formula & space group & method & V/N [Å³/atom] & observed \\
\hline
orthorhombic AgPdSc & Cmcm & DFT (r2SCAN) & 17.5 & - \\
triclinic B$_2$CdO$_{14}$P$_2$Zn$_5$ & P1 & SevenNet-l3i5 (machine-learned potential) & 11.8 & - \\
orthorhombic CoSn$_4$ & Ccce & N12 & 21.3 & - \\
CrB-type BTa & - & PET-OMat-S (machine-learned potential) & 11.4 & volume = 11.21 Å³/atom (diffraction) \\